formula, symmetry, theory, cell volume per atom [Å³/atom], lab value
triclinic CsScSnS4, P-1, HSEsol, 28.2, -
monoclinic Pb3Bi2Te6, C2/m, r2SCANh, 36.3, -
rhombohedral rubidium lead fluoride (RbPbF3), R3c, r2SCAN, 20.5, -
cubic FeZrTe, F-43m, r2SCAN+rVV10, 18.4, -
HfTa2Sb, P42/mmc, r2SCAN, 19.2, -
orthorhombic La3GeSe2, Immm, r2SCAN+rVV10, 29.1, -
ZnSb2, Pna21, r2SCAN, 31.2, -
triclinic AgGaSi2AsP3, P1, r2SCAN, 20.1, -
hexagonal Al3BC, P63/mmc, r2SCAN, 12.1, -
orthorhombic Sc2OS2, Immm, HSE06, 17.5, -
monoclinic KSi2As3, C2/c, r2SCAN, 25.4, -
cubic IrAgPb2, Fm-3m, r2SCAN, 21.0, -
rhombohedral SnGeTeS, R3m, r2SCAN+rVV10, 26.3, -
rock-salt scandium arsenide, -, r2SCAN, 20.5, volume = 20.39 Å³/atom (diffraction)
Ni2SiO4, Fd-3m, r2SCAN+U+rVV10, 9.3, "volume = 9.30 Å³/atom (296 K, diffraction)"
monoclinic Ge3P5, C2/m, HSE06, 26.8, -